face-centered cubic Co: calculated and measured properties

Debye temperature
- calculated, PBE: 503.8 K
- calculated, PBE+rVV10L: 512.9 K
- calculated, r2SCAN: 520.1 K
- calculated, vdW-DF2: 448.6 K
- calculated, PW91: 498.7 K
- calculated, SevenNet-0 (machine-learned potential): 376.1 K
- calculated, LAK: 490.5 K
- calculated, PET-OMat-S (machine-learned potential): 491 K
- calculated, RPBE: 484.6 K
- calculated, PBEsol: 537.4 K
- calculated, LDA: 553.8 K
- calculated, revPBE: 489.9 K
- calculated, MEAM (force field): 472.1 K
- calculated, WC: 521.1 K
- lab: 410 K (cubic)

Cohesive energy
- calculated, r2SCAN: 4.73 eV/atom
- calculated, PBE: 5 eV/atom
- calculated, r2SCAN+rVV10: 4.99 eV/atom
- lab: 440 kJ/mol, or 4.56 eV per atom (fcc, heat of atomization at 298 K)
- lab: 98.7 kcal/mol, or 4.28 eV per atom (heat of sublimation at melting point)

C11
- calculated, LDA: 369.1 GPa
- calculated, r2SCAN+rVV10: 297.8 GPa
- calculated, r2SCAN: 287.7 GPa
- calculated, revPBE: 272.5 GPa
- calculated, vdW-DF2: 237.8 GPa
- calculated, vdW-DF: 237.6 GPa
- calculated, PBE: 293.8 GPa
- calculated, PBEsol: 333.7 GPa
- calculated, PET-OMat-S (machine-learned potential): 240.7 GPa
- calculated, WC: 324.8 GPa
- calculated, MEAM (force field): 279.9 GPa
- calculated, optB88-vdW: 294 GPa
- calculated, CHGNet 0.3.0 (machine-learned potential): 146.2 GPa
- calculated, MACE-MPA-0 (machine-learned potential): 292.7 GPa
- lab: 225 GPa (298 K)

Band gap
- calculated, PBE+SOC: 0.00 eV
- calculated, optB88-vdW: 0.00 eV
- calculated, HSE06: 0.00 eV
- calculated, PW91: 0.00 eV
- calculated, GW (G0W0@PBEsol): 0.00 eV
- calculated, MS0: 0.00 eV
- calculated, MS2: 0.00 eV
- calculated, MVS: 0.00 eV
- calculated, PBE: 0.00 eV
- calculated, r2SCAN: 0.00 eV
- calculated, rev-vdW-DF2: 0.00 eV
- calculated, PBEsol: 0.00 eV
- calculated, LDA: 0.00 eV
- calculated, vdW-DF-cx: 0.00 eV
- lab: 0 eV (A1, metallic, no gap)

Resistivity at 300 K
- calculated, PBEsol: 2.1 μΩ cm
- lab: 4.7 μΩ cm (A1, 273 K)

C12
- calculated, revPBE: 159.3 GPa
- calculated, LDA: 218.6 GPa
- calculated, PET-OMat-S (machine-learned potential): 132.7 GPa
- calculated, WC: 194.9 GPa
- calculated, optB86b-vdW: 185.3 GPa
- calculated, r2SCAN: 175 GPa
- calculated, PBE+rVV10L: 181.6 GPa
- calculated, PBE: 172.9 GPa
- calculated, MACE-MPA-0 (machine-learned potential): 162.9 GPa
- calculated, SevenNet-l3i5 (machine-learned potential): 83.32 GPa
- calculated, vdW-DF-cx: 188.1 GPa
- calculated, PBEsol: 196 GPa
- calculated, r2SCAN+rVV10: 183.1 GPa
- calculated, CHGNet 0.3.0 (machine-learned potential): 108.3 GPa
- lab: 160 GPa (298 K)